First-principles data

| compound | symmetry | system | theory | result | experiment |
|---|---|---|---|---|---|
| intermetallic Ba₂MgAu | P3m1 | - | DFT-r2SCAN | a 4.674 Å; unit-cell edge length c 9.305 Å; mass per unit volume 4.678 g cm⁻³; average nearest-neighbor distance 3.043 Å | - |
| SrVZnF₆ (strontium vanadium zinc fluoride) | P312 | - | DFT-HSE06 | a 5.415 Å; unit-cell edge length c 5.198 Å; mass per unit volume 3.999 g cm⁻³; average nearest-neighbor distance 2.094 Å | - |
| ordered Ga₀.₂₅Al₀.₇₅N | P4̄3m | +1.5% biaxial strain in the (111) plane | DFT-r2SCAN | a 4.437 Å; mass per unit volume 3.930 g cm⁻³; average nearest-neighbor distance 1.904 Å; shortest N nearest-neighbour distance 1.894 Å; distance from nitrogen to the furthest atom in its first coordination sphere 1.971 Å; strain component in the direction normal to (111) -0.540 % | - |
| PdZnF4 | I-4 | - | DFT-PBEsol | a 6.529 Å; unit-cell edge length c 4.350 Å; mass per unit volume 4.439 g cm⁻³; average nearest-neighbor distance 1.919 Å | - |
| BeCd₂Zn₂Te₅ (beryllium cadmium zinc telluride) | Imm2 | - | DFT-r2SCAN | a 4.352 Å; b-axis length 4.352 Å; unit-cell edge length c 31.50 Å; mass per unit volume 5.581 g cm⁻³; average nearest-neighbor distance 2.644 Å | - |
| CaHfO3 | R-3 | - | DFT-r2SCAN | a 5.541 Å; unit-cell edge length c 15.22 Å; mass per unit volume 6.561 g cm⁻³; average nearest-neighbor distance 2.095 Å | - |
| B19 TiPt | Pmma | +1.5% uniaxial strain along [001] | DFT-r2SCAN | a 4.572 Å; b-axis length 2.757 Å; unit-cell edge length c 4.926 Å; mass per unit volume 12.99 g cm⁻³; average nearest-neighbor distance 2.728 Å; shortest Ti nearest-neighbour distance 2.728 Å | TiPt (Pmma): a = 4.55 Å (powder, X-ray diffraction, on the paper's own axes) |
| CsAu₂PSe₄ | I222 | at 1.5 GPa | DFT-HSE06 | a 6.375 Å; b-axis length 8.291 Å; unit-cell edge length c 8.971 Å; mass per unit volume 6.119 g cm⁻³; average nearest-neighbor distance 2.454 Å; Cs-site bond length averaged over the 8 nearest neighbours 3.666 Å | - |